rhombohedral Al₂TeSe (R3m, #160) / DFT-HSE06 / theoretical least direct gap 2.06 eV
trigonal potassium lithium lutetium oxide (KLiLu₂O₄) (P3̄m1, #164) / DFT-HSE06 / theoretical least direct gap 4.78 eV / density 6.45 g/cm³ / energy above competing phases 55 meV/atom
CsRbKSb (F-43m) / DFT-HSE06 / theoretical least direct gap 1.72 eV
rhombohedral titanium oxide (TiO₂) (R3, #146) / r2SCANh / theoretical least direct gap 3.57 eV / density 4.76 g/cm³ [measured: TiO2 (anatase, I41/amd): smallest direct gap 3.5 eV; TiO2 (rutile, P42/mnm): density 4.26 g/cm³ (white pigment)]
orthorhombic Cr₂PN₃ (Cmc2₁, #36) / DFT-HSE06 / theoretical least direct gap 2.13 eV
trigonal barium bismuth oxide (BaBi₂O₆) (P3̄1m, #162) / DFT-HSE06 / theoretical least direct gap 2.85 eV [measured: optical gap 1.93 eV (diffuse reflectance)]
orthorhombic lithium barium nitride (LiBaN) (Pca2₁, #29) / r2SCAN+rVV10 / theoretical least direct gap 0.93 eV
trigonal Pb₂Bi₂Te₃Se₂ (P3̄m1, #164) / HSE06+D3 / theoretical least direct gap 0.58 eV / density 8.35 g/cm³ / energy above competing phases 5 meV/atom
PbGe2Te3 (P3m1) / DFT-HSE06 / theoretical least direct gap 1.13 eV
monoclinic Sn₅P₁₂S₅ (Pm, #6) / DFT-HSE06 / theoretical least direct gap 1.07 eV
rhombohedral lanthanum bromide (LaBr₃) (R3̄, #148), treated as non-magnetic / DFT-r2SCAN / theoretical least direct gap 4.51 eV [measured: LaBr3 (P63/m): band gap 5.9 eV]
orthorhombic thallium indium fluoride (TlInF₆) (Pmn2₁, #31) / DFT-r2SCAN / theoretical least direct gap 2.74 eV
triclinic terbium iron chromium oxide (Tb₄FeCr₃O₁₂) (P1̄, #2) / DFT-HSE06 (remark: 4f levels left out) / theoretical least direct gap 3.20 eV / theoretical band gap with spin-orbit coupling 3.14 eV
triclinic Na₇Ge₃Se₇ (P1̄, #2) / DFT-HSE06 / theoretical least direct gap 1.85 eV / theoretical band gap with spin-orbit coupling 1.81 eV
SrPbLuTaO6 (P21) / DFT-HSE06 / theoretical least direct gap 4.88 eV / density 8.78 g/cm³ / energy above competing phases 19 meV/atom
cubic calcium mercury silicide (CaHgSi) (F4̄3m, #216) / DFT-HSE06 / theoretical least direct gap 0.36 eV